VMo3Te2S6 (Pm) (+0.8% uniaxial strain along [100]) was studied in rVV10, where its calculated band gap equals 0.0 eV. Within PBEsol, NaCl-type HgS is found to have a bulk modulus of 82 GPa. In the lab, HgS (α (cinnabar), P3121) shows a bulk modulus of 19.4 GPa (298 K). Within r²SCAN, Al1 B1 N2 (P4̄m2) (-1.2% biaxial strain in the (001) plane) (remark: doubtful) is found to have a hole mass (harmonic mean over directions) of 0.721 m_e. C1 Ge6 Si5 (P3m1) was studied in rSCAN (remark: doubtful: the cell isn't fully relaxed), where its volume equals 20 Å³/atom. ordered Hf₀.₂₅Zr₀.₂₅Ti₀.₅O₂ (Cm) was studied in HSEsol, where its calculated smallest direct gap equals 5.035 eV. Ge2 Pt1 (Pnnm) was studied in PBEsol, where its lattice constant a equals 5.769 Å, its lattice constant b equals 6.220 Å, its lattice constant c equals 2.912 Å, its density equals 10.82 g/cm³ and its mean distance to the nearest neighbour equals 2.499 Å. Measurements on it find a = 5.779, b = 6.197, c = 2.914 Å (diffraction, on the paper's own axes). Within vdW-DF, Mg1 O1 S1 (R3m) (-0.8% biaxial strain in the (0001) plane) is found to have an energy relative to the unstrained cell of 0.807 meV/atom and a mean in-plane stress, positive in tension of -1.026 GPa. Within LDA, Al1 Cs1 O4 Si1 (Pnc2) is found to have an energy relative to the Pna21 order of 90.59 meV/atom. Within PBEsol, V2Al5 (P4/mbm) (+1% uniaxial strain along [100], other dimensions held) is found to have a mean distance to the nearest neighbour of 2.674 Å, a shortest distance from Al to its first shell of neighbours of 2.652 Å and a longest distance from Al to its first shell of neighbours of 2.938 Å. Within GW (G0W0@PBE), B1 N2 Sc1 (P3m1) is found to have a calculated band gap of 3.0 eV. Within WC, ordered Ga₀.₅Al₀.₅BN₂ (Cm) is found to have a hole mass (harmonic mean over directions) of 0.673 m_e. In3 Mg1 (P4/mmm) (started as Cmmm) was studied in PBE (remark: doubtful), where its mean Fermi velocity equals 9.137 10⁵ m/s.